Calculated properties

formula & symmetry & system & measured & method & remark & result \\
\hline
Al$_{8}$Cu & I4/mmm & - & - & r2SCAN+rVV10 & - & density of states within about 0.2 eV of the Fermi level 0.305 states/eV per atom \\
ScRh4In3 & R-3m & - & - & DFT (LDA) & - & density of states within about 0.2 eV of the Fermi level 0.502 states/eV per atom \\
MnFeAu4Ga2 & P4/mmm & on the lattice of MnFePt4Ga2 & - & hybrid DFT (HSE06) & - & density of states within about 0.2 eV of the Fermi level 0.270 states/eV per atom; spin polarisation near the Fermi level -24.82 %; largest spin moment on one atom 4.283 μB \\
CuAu & Pm$\bar{3}$m & +2.4% biaxial strain in the (001) plane & - & r2SCAN+D3(BJ) & - & density of states within about 0.2 eV of the Fermi level 0.293 states/eV per atom; mean Fermi velocity 10.93 10⁵ m/s \\
ScSi$_{2}$ & P6/mmm & - & - & DFT (LDA) & - & density of states within about 0.2 eV of the Fermi level 0.577 states/eV per atom; mean Fermi velocity 6.387 10⁵ m/s; energy relative to the Cmcm structure 171.4 meV/atom \\
rutile MoO$_{2}$ & - & - & - & DFT (PBEsol) & - & density of states within about 0.2 eV of the Fermi level 0.548 states/eV per atom; spin polarisation near the Fermi level 36.63 %; largest spin moment on one atom 1.194 μB \\
Sc$_{2}$PSe & Pmmn & +1.5% biaxial strain in the (001) plane & - & PBEsol+SOC & - & density of states within about 0.2 eV of the Fermi level 0.365 states/eV per atom \\
Mn$_{2}$YB$_{6}$ & Immm & - & - & TM & - & density of states within about 0.2 eV of the Fermi level 0.400 states/eV per atom; spin polarisation near the Fermi level -24.27 %; largest spin moment on one atom 1.159 μB \\
rhombohedral Cr$_{2}$Se$_{3}$ & - & -2% biaxial strain in the (0001) plane & unstrained Cr2Se3 (R-3): ordered moment 2.6 μB (for Cr, 6.5 K, quoted from the magnetic structure study of Adachi et al.) & optB86b-vdW & - & density of states within about 0.2 eV of the Fermi level 0.240 states/eV per atom; spin polarisation near the Fermi level 65.62 %; largest spin moment on one atom 2.981 μB \\
AlRu$_{2}$Ti$_{3}$ & P4/mmm & on the lattice of Ti3Cu2Al & - & DFT (r2SCAN) & - & density of states within about 0.2 eV of the Fermi level 0.804 states/eV per atom; shear modulus (Hill average) 62.44 GPa; Young's modulus (Hill average) 167.9 GPa; elastic constant C11 373.0 GPa; elastic constant C12 31.14 GPa; elastic constant C13 156.5 GPa \\
Zr2IrNi3Si4 & P-4m2 & +0.5% biaxial strain in the (001) plane & - & DFT (r2SCAN) & - & density of states within about 0.2 eV of the Fermi level 0.346 states/eV per atom \\
AuF$_{2}$ & Cmce & - & - & optB88-vdW & doubtful: a missing or small moment may come from starting with too little spin, or none & density of states within about 0.2 eV of the Fermi level 0.572 states/eV per atom \\
UPt2Sn & P63/mmc & +2.4% biaxial strain in the (0001) plane & - & WC & - & density of states within about 0.2 eV of the Fermi level 1.588 states/eV per atom; spin polarisation near the Fermi level 41.93 %; largest spin moment on one atom 1.220 μB \\
CrMnTiO$_{6}$ & P312 & +3.6% shear strain between [0001] and [1-100] & - & DFT (PBEsol) & not the ground state & density of states within about 0.2 eV of the Fermi level 0.422 states/eV per atom; spin polarisation near the Fermi level 99.88 %; largest spin moment on one atom 2.633 μB; energy relative to the unstrained cell 5.631 meV/atom; shear stress 5.239 GPa \\
Sn$_{3}$AgAu$_{4}$Sr$_{2}$ & P$\bar{4}$m2 & - & - & PBEsol+U & - & density of states within about 0.2 eV of the Fermi level 0.364 states/eV per atom \\
CuV$_{3}$Sc$_{2}$ & R$\bar{3}$m & - & - & DFT (PBEsol) & - & density of states within about 0.2 eV of the Fermi level 1.153 states/eV per atom \\